First-principles data

According to r2SCAN+rVV10, the (01-1) surface of Zn12GaAl3Sb8Te10 (P1) (remark: may be polar) has a surface formation energy of 0.53 J m-2.
Measurements on Ga2O3 (Pna21) find a band gap of 4.9 eV (κ). According to DD-r2SCANH with spin-orbit coupling, kappa-Ga2O3 (Pna21) has a calculated bandgap of 5.54 eV.
According to r2SCAN+D4, Sb4Te3 (R-3m) has an E_form of 0.03 eV per atom.
At the r²SCAN level, the strontium zirconium nitride SrZr2N3 (P-3m1) shows an electron-phonon resistivity at 300 K of 39.0 μΩ·cm.
According to r²SCAN, Mg6B2N (P-3m1) has an E_form of -0.27 eV per atom.
At the r2SCAN, on the structure from r2SCANh, of the electrons alone, at long wavelengths level, CdZnSn2GeTe5 (R3m) shows a refractive index from the r2SCAN meta-GGA of 4.207 and a r²SCAN-calculated refractive index anisotropy Δn of 0.713.
At the GGA-PBEsol level, the calcium zinc arsenide CaZn2As2 (P-3m1) (temperature: 300) shows a largest principal value of the PBEsol BTE lattice thermal conductivity tensor at 300 K of 5.37 W/(m·K), a PBEsol-BTE mean phonon thermal conductivity at 300 K neglecting phonon-isotope scattering of 4.69 W/(m·K), a four-phonon scattering fraction for heat-carrying phonons at 300 K (BTE, PBEsol) of 9.2 %, a MFP above which phonons contribute half of κ_L at 300 K from the Boltzmann transport equation with PBEsol of 37.8 nm, an a-axis lattice thermal conductivity at 300 K (BTE, PBEsol) of 5.37 W/(m·K) and a lattice thermal conductivity along the b axis at 300 K from the Boltzmann transport equation with PBEsol of 5.37 W/(m·K).
Measurements on ThP (Fm-3m) find a volume of 24.69 Å³/atom (diffraction). At the r²SCAN level, ThP (Fm-3m) shows an average volume per atom of 25.3 Å³ per atom.
According to r2SCAN+rVV10, the yttrium gallium hydride YGaH2 (Cmcm) has a calculated density of 5.61 g/cm^3, a ΔE vs. competing phases of 95 meV/atom, a cohesive energy of 3.61 eV per atom and a total DOS at the Fermi energy of 0.10 per eV per atom.
According to r2SCAN+rVV10, the copper indium sulfide Cu3InS4 (I-42m) has a reflectance difference between polarizations at 555 nm of 2 points.
At the r2SCAN, from the optical spectrum level, Cs8Po (I4/m) (wavelength: 555, thickness: 200) shows a free-carrier plasma energy of 1.64 eV.
At the r2SCAN+rVV10 level, TlNbO2F2 (Pc) shows a modulus of elasticity in shear of 22.8 GPa and a Young modulus of 60.5 GPa.
According to HSE, the potassium tin antimonide KSnSb (P63mc) has a magnetization M of 0.00 μB per atom.
At the r2SCAN+rVV10 level, Li2TiOF4 (Pnma) shows a calculated density of 2.71 g/cm^3 and a cohesive energy of 5.18 eV per atom.
At the r2SCAN+rVV10 level, PoTe (P2) shows a calculated density of 7.84 g/cm^3, a ΔE vs. competing phases of 13 meV/atom and a cohesive energy of 2.49 eV per atom.
According to r²SCAN, a (001)-oriented surface of lithium magnesium hafnium nitride Li5MgHf18N24 (Cmmm) has a surface formation energy of 1.46 J m-2.